Computed values

Cs2PdTe2 in Immm; vdW-DF-C09; volume per atom 36.7 Å^3/atom
monoclinic TaNb₃As₂P₂ in Cm, under biaxial strain of -2.4% in the (001) plane; DFT (PBEsol); lowest optical phonon frequency at Γ (imaginary shown as negative) 139.0 1/cm
tetragonal RhSn₂ in I4/mcm, under biaxial strain of +1% in the (110) plane; r2SCAN meta-GGA; volume per atom 19.9 Å^3/atom [measured: unstrained RhSn2 (I4/mcm): volume = 19.37 Å³/atom (diffraction)]
tetragonal LaMo₅ in P4/mmm; PET-OMat-S (machine-learned potential); compression modulus 148 GPa
tetragonal Zr₄CoAg in P4/mmm; HSE06 hybrid DFT; volume per atom 20.2 Å^3/atom
cubic Zr₃MnO in Pm-3m, uniaxial strain ε = -3% along [110]; PBEsol+U (remark: doubtful); volume per atom 17.2 Å^3/atom
monoclinic Ba₂ReH₇ in Cm, +1.6% equibiaxial strain in (001), other strain components zero; GLLB-SC; computed energy gap 3.15 eV
rhombohedral NaPt₂S₃ in R-3m; r2SCAN+SOC; volume per atom 20.6 Å^3/atom
rhombohedral Na₂Li₂BaP₂ in R-3m; HSE06 hybrid DFT; computed energy gap 1.56 eV
CaCu4In in F-43m, +0.75% uniaxial strain along [001]; r2SCAN meta-GGA; electronic DOS in a window of about ±0.2 eV centered on the Fermi energy 0.453 states/eV per atom; strain energy E_s 0.275 meV/atom; longitudinal stress in uniaxial tension (+) or compression (−) 0.734 GPa
orthorhombic SrPtNi in Imma; SCAN; electronic DOS in a window of about ±0.2 eV centered on the Fermi energy 0.808 states/eV per atom
hexagonal Cs₂Ag₂SeTe in P-6m2, lattice fixed to that of Rb₂Ag₂SeTe; HISS; computed energy gap 1.46 eV
triclinic Ba₄BiP₃O₁₀ in P1; DFT (PBEsol); lowest optical phonon frequency at Γ (imaginary shown as negative) 44.00 1/cm; ε_∞ (isotropic average) 4.175; zero-frequency electronic refractive index (directional average) 2.043
orthorhombic Li₂GeSe₂Te in Imm2; PET-OMAD-S (machine-learned potential); compression modulus 27 GPa
triclinic Cd₅HgS₄Te₂ in P1; Stillinger-Weber (force field); G_Hill 29.12 GPa; Young's modulus E in the Hill approximation 74.13 GPa; Voigt-Reuss-Hill Poisson ratio ν_VRH 0.273; longitudinal wave speed c_L in a polycrystal 4.028 km/s; speed of sound (shear waves, polycrystal) 2.251 km/s; elastic-constant Debye temperature T_D 246.9 K
trigonal Ga₂AlAs₃ in P3m1; r2SCAN meta-GGA; lowest optical phonon frequency at Γ (imaginary shown as negative) 63.90 1/cm; isotropic average of the lattice thermal conductivity tensor at room temperature 38.35 W m-1 K-1; 300 K lattice thermal conductivity (LTC) transverse to the c axis 41.77 W m-1 K-1; isotropic average of the lattice thermal conductivity tensor at room temperature in the absence of isotopic disorder 39.03 W m-1 K-1
rhombohedral HfSn₂S₆ in R-3; r2SCAN+rVV10; computed minimum direct energy gap 1.348 eV
hexagonal Ti₂Se in P6₃/mmc, lattice fixed to that of Zr₂Se; HISS; lowest optical phonon frequency at Γ (imaginary shown as negative) 72.26 1/cm
BaLuTe2 in P4/mmm; DFT (PBEsol); lowest optical phonon frequency at Γ (imaginary shown as negative) 39.71 1/cm
cubic AgZrRuRh in F-43m, lattice fixed to that of MgZrRuRh; r2SCAN meta-GGA; average nearest-neighbor distance 2.752 angstrom; ⟨d⟩ from the Ag site to its 8 NNs 2.752 angstrom
tetragonal TiVGe in P4/nmm; mBEEF; electronic DOS in a window of about ±0.2 eV centered on the Fermi energy 0.516 states/eV per atom
tetragonal LaCoIrGe₂ in I-4m2; DFT (PBEsol); a 4.078 angstrom; c lattice constant 10.53 angstrom; density ρ 10.15 g/cm3; average nearest-neighbor distance 2.563 angstrom
ZnGeN2 in R-3m; PBEsol+U; directional harmonic mean hole mass ⟨1/m_h*⟩⁻¹ 0.670 m_0
monoclinic MgPb₂SnSe₄ in C2/m, external pressure of 2 GPa; HSE06 hybrid DFT; computed energy gap 0.60 eV